{"formula": "cubic Eu3S4", "sg": "I-43d, #220", "xc": "vdW-DF2", "volume [Å^3/atom]": 24.6, "measured": "volume = 20.52 Å³/atom (diffraction)"}
{"formula": "spinel Sn3N4", "xc": "r²SCAN+D4", "volume [Å^3/atom]": 13.1}
{"formula": "AlB2-type LuB2", "sg": "P6/mmm, #191", "xc": "HSE06+D3", "volume [Å^3/atom]": 10.8, "measured": "volume = 11.26 Å³/atom (diffraction)"}
{"formula": "defect chalcopyrite CdIn2Te4", "xc": "AM05", "volume [Å^3/atom]": 35.5, "measured": "volume = 34.10 Å³/atom (diffraction)"}
{"formula": "scheelite SrWO4", "sg": "I4_1/a, #88", "xc": "vdW-DF3-opt2", "volume [Å^3/atom]": 14.6}
{"formula": "antifluorite Li2Te", "xc": "r2SCAN", "volume [Å^3/atom]": 23.0, "measured": "volume = 22.93 Å³/atom (diffraction)"}
{"formula": "orthorhombic NaAsSe2", "sg": "Pbca, #61", "xc": "PBEsol", "volume [Å^3/atom]": 25.6, "measured": "volume = 26.13 Å³/atom (diffraction)"}
{"formula": "monoclinic AlVTe2O8", "sg": "P2_1/c, #14", "xc": "BEEF-vdW", "volume [Å^3/atom]": 14.2, "measured": "volume = 13.05 Å³/atom (298 K, diffraction)"}